{"compound": "paramelaconite (Cu4O3)", "system": "on the r2SCAN structure", "method": "LC-ωPBE", "theoretical VBM–CBM gap [eV]": 7.64, "expt.": "Cu4O3 (paramelaconite, I41/amd): optical gap = 1.75 eV (298 K, approximate, sputtered film, direct allowed transition assumed, Tauc plot)"}
{"compound": "Tm2S3", "space_group": "Ia-3", "method": "HSE06", "remark": "4f levels left out", "theoretical VBM–CBM gap [eV]": 3.20, "expt.": "Tm2S3 (cubic): band gap = 2.43 eV"}
{"compound": "Fe3Al2Si3O12", "space_group": "Ia-3d", "method": "PBE+D3", "remark": "D3 may have made this false", "E_f [eV/atom]": -2.29, "expt.": "formation enthalpy = -5264.7 kJ/mol (almandine, 298 K)"}
{"compound": "InAlP2", "space_group": "I-42d, tetragonal", "system": "on the r2SCAN structure", "method": "CAM-B3LYP", "theoretical VBM–CBM gap [eV]": 5.03, "expt.": "Al0.5In0.5P (alloy, F-43m): smallest direct gap = 2.69 eV (film, 5 K)"}
{"compound": "Cs3As", "space_group": "P6_3cm, hexagonal", "system": "on the r2SCAN+rVV10 structure", "method": "G0W0 and the Wannier-Mott model, for the lowest exciton, which may be dark or indirect", "remark": "with the binding by the Wannier–Mott model", "theoretical optical bandgap (Eg^opt) [eV]": 0.73}
{"compound": "Heusler Pd2MnSn", "method": "r2SCAN", "net spin moment [Bohr magnetons per atom]": 1.10, "expt.": "saturation moment per atom = 1.06 μB (L2_1)"}
{"compound": "ThOS", "space_group": "P4/nmm, tetragonal", "system": "on the r2SCAN structure", "method": "DD-RSH-CAM with spin-orbit coupling", "theoretical VBM–CBM gap [eV]": 2.17, "expt.": "band gap = 2.22 eV (single crystal, single-crystal optical absorption)"}
{"compound": "CdCr2S4 thiospinel", "method": "PBE", "cell volume per atom [Å3/atom]": 19.6, "expt.": "volume = 19.05 Å³/atom (diffraction)"}